compound; space group; theory; remark; result; experimental value
CrPdO2; R-3m; r2SCAN0; -; "isotropic shear modulus 84.0 GPa; isotropic Young's modulus 222 GPa; isotropic Poisson's ratio 0.320; elastic constant C11 292 GPa; elastic constant C12 109 GPa; elastic constant C13 136 GPa"; -
cerussite (PbCO3); Pnma; PET-OMATPES (a learned potential that was trained on r2SCAN), at its own relaxed structure and not DFT's; -; volume 13.4 Å³/atom; volume = 13.50 Å³/atom (diffraction)
orthorhombic Sb2S3; -; HSE06; -; highest phonon at Γ with LO-TO splitting 364 cm⁻¹; -
MnBaO3; P63mc; PBE+D3; without LO-TO splitting; top optical phonon 653 cm-1; highest zone-centre phonon = 663 cm⁻¹ (polycrystal, 300 K, infrared reflectivity)
cubic Laves phase Zn2Hf; -; vdW-DF3-opt2; -; "longitudinal speed of sound 4.34 km/s; transverse speed of sound 2.38 km/s; Debye temperature 314 K"; Debye temperature = 289 K (cubic Laves phase, MgCu2 type, polycrystal, calorimetric, at 0 K, zero field)
spinel Cr2ZnO4; -; r2SCAN+U; -; spin moment of Cr 2.44 μB; -
B2 NiTi; Pm-3m; MS2; in its own antiferromagnetic order; net moment 0.00 μB/atom; -
Cs3As; P63cm; optB86b-vdW; -; volume 45.5 Å³/atom; volume = 46.77 Å³/atom (293 K, diffraction)
cubic perovskite ZnKF3; -; r2SCAN; -; computed least direct gap 6.61 eV; -
pyrite-type NiS2; Pa-3; rVV10; -; "elastic constant C33 147 GPa; elastic constant C44 53.5 GPa; elastic constant C66 53.5 GPa"; -
CdSb; Pbca; B3LYP; -; computed least direct gap 0.95 eV; -
PbFeO4B; Pnma; r2SCAN+D4; -; volume 12.4 Å³/atom; volume = 12.39 Å³/atom (293 K, diffraction)
pyrochlore Zr2La2O7; -; r2SCAN; -; cohesive energy 7.36 eV per atom; -
pyrite-type RhSe2; -; PBE; -; energy of formation -0.40 eV/atom; -
gamma-WAg2O4; Fd-3m; HSEsol; -; volume 14.3 Å³/atom; -
calomel (HgCl); -; revTPSS; without LO-TO splitting; top optical phonon 266 cm-1; highest zone-centre phonon = 270 cm⁻¹ (A1g symmetric Hg-Cl stretch, Raman)